Li3VO4 in I-42m by r2SCAN+D3(BJ) (remark: doubtful: it includes the strain energy of another functional's geometry) → E_form -2.57 eV atom⁻¹
YNiO3 in R-3c by r2SCAN meta-GGA → E_form -2.48 eV atom⁻¹
SrPt3Al2 in P6/mmm by mBEEF → E_form -1.18 eV atom⁻¹
NbNi6Ga in P-6m2 by HSE06 hybrid DFT (remark: doubtful: it includes the strain energy of another functional's geometry) → E_form -0.20 eV atom⁻¹
Fe2Pd3Cu in P4/mmm by SevenNet-l3i5 (machine-learned potential) → E_form -0.12 eV atom⁻¹
hR24-tungsten triboride by r2SCAN+rVV10 (remark: doubtful: it includes the strain energy of another functional's geometry) → E_form -0.30 eV atom⁻¹
K2TeCl4 in I4/mmm by DFT (PBEsol) → E_form -1.37 eV atom⁻¹
MgZnS2 in Pmc21 by DFT (PBEsol) → E_form -1.12 eV atom⁻¹
HgInPTe in R3m by r2SCAN meta-GGA → E_form -0.23 eV atom⁻¹
NbIr2 in I4/mmm by rMS-RPBEl → E_form -0.15 eV atom⁻¹
CrFe2Pd2 in I4/mmm by r2SCAN meta-GGA (remark: doubtful) → E_form 0.06 eV atom⁻¹
Ba2TlIO6 in R-3 by r2SCAN meta-GGA → E_form -1.73 eV atom⁻¹
WSeCl4 in P-1 by DFT-LDA (remark: doubtful: it includes the strain energy of another functional's geometry) → E_form -0.88 eV atom⁻¹
LiTiPdAl in F-43m by SCAN → E_form -0.71 eV atom⁻¹
Ca4Sn2SeO7 in Pm by DFT-LDA → E_form -2.64 eV atom⁻¹
ScPdCu2Ni2 in Imm2 by HSE06 hybrid DFT → E_form -0.36 eV atom⁻¹
Ti2N (dititanium nitride) in P-31m by PET-OMat-S (machine-learned potential) → E_form -1.33 eV atom⁻¹ [experiment: Ti2N (P42/mnm): formation enthalpy -397.4 kJ/mol (handbook value quoted as experimental)]
CaAg3Ga in I4mm by optB88-vdW (remark: doubtful: it includes the strain energy of another functional's geometry) → E_form -0.23 eV atom⁻¹
Pb3SnO in Pm-3m by r2SCAN meta-GGA → E_form -0.31 eV atom⁻¹
BaNiPF in P4/nmm by optPBE-vdW → E_form -2.03 eV atom⁻¹
Pd5InP in P4/mmm by PET-OMat-S (machine-learned potential) → E_form -0.56 eV atom⁻¹
MoSiGe in P3212 by optB88-vdW → E_form -0.14 eV atom⁻¹
K2NaLiSe2 in P-4m2 by WC → E_form -1.25 eV atom⁻¹
Mg3Au2Zn in P4/mmm by PET-OMAD-S (machine-learned potential) → E_form -0.43 eV atom⁻¹
Y3Au3Ag3Al2Ga in Imm2 by r2SCAN+SOC (remark: doubtful: it includes the strain energy of another functional's geometry) → E_form -0.57 eV atom⁻¹
Lu2AlInO6 in P2_1/c by MACE-MPA-0+D3(BJ) (machine-learned potential) → E_form -3.21 eV atom⁻¹
K2AgAuH6 in I4/mmm by DFT (PBEsol) → E_form -0.16 eV atom⁻¹
Nb3AsN in Pm-3m by r2SCAN meta-GGA → E_form -0.56 eV atom⁻¹
CuZr2N in R3m by vdW-DF2 → E_form -0.84 eV atom⁻¹
Sc2Si in P-3m1 by revTPSS (remark: doubtful: it includes the strain energy of another functional's geometry) → E_form -0.19 eV atom⁻¹
Sr3Sb2O8 in R-3m by vdW-DF2 → E_form -2.29 eV atom⁻¹
RbNiSbF6 in P3 by r2SCAN+rVV10 (remark: doubtful: it relaxed to a cell whose proportions differ from the given one's by over 8%) → E_form -2.51 eV atom⁻¹